crystal, symmetry, system, measured, method, remark, result
Pb2ZrTiO6, Amm2, at 10 GPa, -, PBEsol, -, length of lattice vector a 3.950 angstrom; cell length b 7.884 angstrom; unit-cell parameter c 8.071 angstrom; mass per unit volume 8.583 g cm⁻³; ⟨d_NN⟩ 2.039 angstrom; shortest center-to-vertex distance in the Zr coordination polyhedron 1.968 angstrom
Ni2N2O7, C2/m, -, -, PBE+U, -, length of lattice vector a 6.734 angstrom; cell length b 7.785 angstrom; unit-cell parameter c 4.122 angstrom; angle between the a and c axes of the conventional cell 105.1 degrees
alpha-Ta2C, -, at 5 GPa, "Ta2C (P-3m1) at ambient pressure: density 15.1 g/cm³ (298 K); Ta2C (anti-CdI2 type, P-3m1) at ambient pressure: a = 3.104, c = 4.939 Å (neutron powder diffraction)", PBE, -, length of lattice vector a 3.104 angstrom; unit-cell parameter c 4.933 angstrom; mass per unit volume 15.08 g cm⁻³; ⟨d_NN⟩ 2.186 angstrom; shortest center-to-vertex distance in the Ta coordination polyhedron 2.186 angstrom; first-shell Ta bond distance (max.) 2.186 angstrom
Ni2LuB2C, I4/mmm, -, a = 3.472 Å (298 K), PBEsol, -, length of lattice vector a 3.431 angstrom; unit-cell parameter c 10.47 angstrom; mass per unit volume 8.783 g cm⁻³; ⟨d_NN⟩ 1.834 angstrom; shortest center-to-vertex distance in the C coordination polyhedron 1.490 angstrom; first-shell C bond distance (max.) 1.490 angstrom
SrMnO3, C2221, -, "a = 5.444, b = 9.421, c = 9.063 Å (4-layer polytype, powder, 100 K, combined neutron and synchrotron X-ray Rietveld refinement, on the paper's own axes)", PBEsol, not the ground state, length of lattice vector a 5.437 angstrom; cell length b 9.376 angstrom; unit-cell parameter c 9.073 angstrom; mass per unit volume 5.474 g cm⁻³; ⟨d_NN⟩ 1.994 angstrom; shortest Mn nearest-neighbor distance 1.848 angstrom
rock-salt ZnTe, -, -, -, PBEsol, -, length of lattice vector a 5.662 angstrom
FeRuBi2O6, R3, (0001) in-plane biaxial strain of -4.5%, -, PBE, -, length of lattice vector a 5.410 angstrom; unit-cell parameter c 14.86 angstrom; mass per unit volume 8.874 g cm⁻³; ⟨d_NN⟩ 2.060 angstrom; shortest center-to-vertex distance in the Fe coordination polyhedron 1.953 angstrom; first-shell Fe bond distance (max.) 2.161 angstrom
Zn5Mg3O8, Amm2, -, -, LDA, -, length of lattice vector a 3.200 angstrom; cell length b 12.76 angstrom; unit-cell parameter c 8.977 angstrom; mass per unit volume 4.782 g cm⁻³; ⟨d_NN⟩ 1.948 angstrom
Cs2SiP2, Ibam, -0.5% uniaxial strain parallel to [010], "Cs2SiP2 (Ibam): a = 14.127, b = 7.462, c = 6.196 Å (published cell from J. Less-Common Met. 175, on the paper's own axes)", PBEsol, -, length of lattice vector a 7.396 angstrom; cell length b 14.00 angstrom; unit-cell parameter c 6.144 angstrom; mass per unit volume 3.715 g cm⁻³; ⟨d_NN⟩ 2.746 angstrom; shortest center-to-vertex distance in the Si coordination polyhedron 2.280 angstrom
CeBaNaSbO6, F-43m, -1% uniaxial strain parallel to [111], -, PBEsol, -, length of lattice vector a 8.384 angstrom; mass per unit volume 5.840 g cm⁻³; average transverse strain 0.394 %
Ag2SeP, R-3m, at 7.5 GPa, -, PBEsol, -, length of lattice vector a 3.728 angstrom; unit-cell parameter c 17.12 angstrom; mass per unit volume 7.872 g cm⁻³; ⟨d_NN⟩ 2.550 angstrom; shortest center-to-vertex distance in the P coordination polyhedron 2.515 angstrom; first-shell P bond distance (max.) 2.515 angstrom
InAlO3, R3c, +2.25% biaxial strain in the (0001) plane, -, PBEsol, -, length of lattice vector a 5.266 angstrom; unit-cell parameter c 13.12 angstrom; mass per unit volume 5.998 g cm⁻³; ⟨d_NN⟩ 1.960 angstrom; shortest center-to-vertex distance in the O coordination polyhedron 1.917 angstrom; first-shell O bond distance (max.) 2.306 angstrom